Computed values

crystal & space group & system & method & remark & result & experiment \\
\hline
Mn$_{2}$Fe(CN)$_{6}$ & P$\bar{3}$1m, #162 & - & r2SCAN & - & mass per unit volume 2.68 g cm⁻³; formation energy with respect to competing phases 191 meV per atom; atomization energy per atom 5.70 eV atom⁻¹ & - \\
ZrPdGa$_{2}$ & Pnma, #62 & - & r2SCAN & - & average vacancy-set energy 1.51 eV & - \\
La$_{11}$ScIn$_{8}$Ga$_{12}$O$_{48}$ & C2, #5 & - & r2SCANh & - & theoretical E$_{g}$ 4.36 eV & - \\
Rb$_{2}$Sn$_{3}$O$_{7}$ & Pnma, #62 & - & r2SCAN & - & hole polaron level depth (ε$_{pol}$ − E$_{VBM}$) 1.18 eV; stabilisation energy of the self-trapped hole relative to the delocalised hole 0.27 eV; O-centered hole polaron level depth 1.18 eV & - \\
Mg2TiO4 & P4122 & - & r2SCANh & - & volume 10.6 Å^3/atom & - \\
gamma-Ca2SiO4 & Pnma & interstitial F & r2SCAN & - & lattice volume expansion due to a single fluorine interstitial 8.1 Å3; M$_{tot}$(host cell + one F atom) − M$_{tot}$(host cell) 0.92 μB & - \\
CuTe$_{7}$Se$_{8}$O$_{32}$ & P1, #1 & - & r2SCAN & - & volume 15.5 Å^3/atom & - \\
ZrOTe & P4/nmm, #129 & - & r2SCAN+rVV10 & no self-trapped carrier was found & stabilisation energy of the self-trapped hole relative to the delocalised hole 0.00 eV & - \\
Zr7N8 & P-1 & dilute Fe solute & r2SCAN & - & enthalpy of solution of Fe 0.94 eV; enthalpy of dissolution per Fe atom at saturation 0.94 eV; V(cell with one Fe solute) − V(pristine cell) -2.3 Å3 & - \\
Ag$_{3}$Sn & Pmmn, #59 & - & LDA & - & magnetic moment per atom 0.00 μB per atom & - \\
CsTaS$_{3}$ & P6$_{3}$mc, #186 & - & HSE06 & - & theoretical smallest valence-to-conduction band separation at the same k-point 1.18 eV; theoretical band gap with SOC 1.18 eV & - \\
CaAu$_{2}$O$_{4}$ & I4$_{1}$/a, #88 & - & r2SCAN & - & volume 13.0 Å^3/atom & volume 12.86 Å³/atom (diffraction) \\
HgCd$_{2}$Te$_{3}$ & Cc, #9 & - & evGW0 & - & theoretical E$_{g}$ 1.10 eV & - \\
FeAl$_{2}$B$_{2}$ & P4/mbm, #127 & - & r2SCAN & - & mass per unit volume 4.59 g cm⁻³; formation energy with respect to competing phases 61 meV per atom; atomization energy per atom 4.97 eV atom⁻¹; DOS at the Fermi level 0.30 per eV per atom & - \\
CuCdGaS$_{3}$ & I$\bar{4}$2d, #122 & - & r2SCAN & - & mass per unit volume 4.58 g cm⁻³; formation energy with respect to competing phases 24 meV per atom; atomization energy per atom 3.49 eV atom⁻¹ & - \\
Sc$_{5}$Sb$_{4}$S & I4/mmm, #139 & (001) surface & r2SCAN & on the first side of (001), N next to Sc, H to Sb and Sc & final-state energy for NH$_{3}$ dissociation onto adjacent sites (r2SCAN) 0.80 eV & - \\
MgNiSiO$_{4}$ & Pnma, #62 & - & r2SCAN+U+rVV10 & - & formation energy from the elements -2.58 eV atom⁻¹ & - \\
MgTi$_{3}$N$_{4}$ & I4/mmm, #139 & - & r2SCAN+rVV10 & - & magnetic moment per atom 0.00 μB per atom & - \\
Ga2GeI8 & C2/m & - & G0W0 with spin-orbit coupling & - & theoretical E$_{g}$ 3.13 eV & - \\
CsLiZnTe$_{2}$ & I$\bar{4}$m2, #119 & - & r2SCAN+rVV10 & - & magnetic moment per atom 0.00 μB per atom & - \\
AgMg$_{2}$GaTe$_{4}$ & I$\bar{4}$2m, #121 & - & HSE06+D3 & - & formation energy from the elements -0.63 eV atom⁻¹ & - \\
Cd$_{15}$Be$_{8}$TaO$_{24}$ & P1, #1 & - & r2SCAN & - & magnetic moment per atom 0.00 μB per atom & - \\
CaLaCo$_{4}$As$_{4}$ & P4/mmm, #123 & - & PBEsol & the magnetic order is undecided & maximum on-site magnetic moment 0.63 μB; magnetic polarization J 0.19 T; absolute value of the spin polarization at E$_{F}$ 14 %; lowest energy among non-FM spin configurations, referenced to FM 3 meV per magnetic atom & - \\
klockmannite CuSe & P63/mmc & - & r2SCAN & - & mass per unit volume 5.95 g cm⁻³; formation energy with respect to competing phases 22 meV per atom; atomization energy per atom 3.39 eV atom⁻¹; DOS at the Fermi level 0.29 per eV per atom & density 5.99 g/cm³ (298 K), cohesive energy 603 kJ/mol (heats of formation) \\